{"compound": "V3Os5Si", "space_group": "P3m1", "method": "r²SCAN", "volume per atom [Å^3/atom]": 13.4}
{"compound": "Si3O4(OH)4", "space_group": "C2", "method": "r2SCAN+rVV10", "volume per atom [Å^3/atom]": 11.2}
{"compound": "triclinic GaMoO3", "space_group": "P-1, #2", "method": "r²SCAN", "volume per atom [Å^3/atom]": 10.5}
{"compound": "monoclinic Ni3Sn4", "space_group": "C2/m, #12", "method": "r²SCAN", "volume per atom [Å^3/atom]": 17.7, "expt.": "volume 17.86 Å³/atom (diffraction)"}
{"compound": "monoclinic Li3V2O5", "space_group": "C2/m, #12", "method": "r2SCAN+U", "volume per atom [Å^3/atom]": 8.5}
{"compound": "Li3(CN2)(N3)", "space_group": "Cmcm", "method": "r²SCAN", "volume per atom [Å^3/atom]": 11.3}
{"compound": "rhombohedral ScAlSe3", "space_group": "R3c, #161", "method": "r²SCAN", "volume per atom [Å^3/atom]": 22.5}
{"compound": "La2SnTe3", "space_group": "P-4m2", "method": "r²SCAN", "volume per atom [Å^3/atom]": 32.2}